Simulation summary

Task: estimate the LDA result for In substituting for Ca in anhydrite (CaSO4) [Cmcm] (1 in 8).
Answer: theoretical max. energy gap near E<sub>F</sub> 3.502 eV and theoretical electronic gap between occupied and empty levels 0.245 eV

Q: What does WC give for N substituting for O (4-fold site) in fergusonite yttrium niobate (12.5% N)?
A: The theoretical max. energy gap near E<sub>F</sub> is 2.249 eV and the theoretical electronic gap between occupied and empty levels is 0.413 eV.
Measurements on undoped YNbO4 (C2/c) find an optical gap of 4.3 eV (luminescence excitation spectrum).

Task: estimate the HSEsol result for N substituting for O (site 1 of 3) in tantalum pentoxide [Cmmm] (1 in 20) (remark: doubtful).
Answer: theoretical max. energy gap near E<sub>F</sub> 2.099 eV
When undoped Ta2O5 (phase not stated) is measured, the band gap is 4.0 eV (approximate).

Task: estimate the PBE result for W substituting for Mo (site 2 of 2) in β′-MoO3 [P21/c] (1 in 8).
Answer: theoretical max. energy gap near E<sub>F</sub> 1.335 eV and theoretical electronic gap between occupied and empty levels 1.335 eV
As measured, undoped MoO3 (Pnma) has a band gap of 2.8 eV (powder, diffuse reflectance).

Task: estimate the PBEsol result for Se substituting for As (site 3 of 3) in Al<sub>6</sub>PAs<sub>3</sub>Sb<sub>2</sub> [P1] (1 in 9).
Answer: theoretical max. energy gap near E<sub>F</sub> 0.667 eV and theoretical electronic gap between occupied and empty levels 0.000 eV

Task: estimate the HSE03 result for the neutral F vacancy (next to 4 Cs and 2 Rb) in ordered Cs<sub>0.75</sub>Rb<sub>0.25</sub>F [Pm-3m] (32-atom cell).
Answer: theoretical max. energy gap near E<sub>F</sub> 5.581 eV, theoretical electronic gap between occupied and empty levels 0.520 eV, cell spin magnetic moment 1 μB and largest single-site spin moment (m<sub>max</sub>) 0.020 μB

Q: What does HSE06@PBE give for W2Mo2S5Se3 [P3m1]?
A: The theoretical max. energy gap near E<sub>F</sub> is 0.963 eV and the theoretical electronic gap between occupied and empty levels is 0.963 eV.

Task: estimate the HSEsol result for Cl substituting for O (site 4 of 8) in NiS<sub>2</sub>O<sub>8</sub> [R3] (1 in 24).
Answer: theoretical max. energy gap near E<sub>F</sub> 0.756 eV, theoretical electronic gap between occupied and empty levels 0.756 eV, cell spin magnetic moment 1 μB and largest single-site spin moment (m<sub>max</sub>) 1.136 μB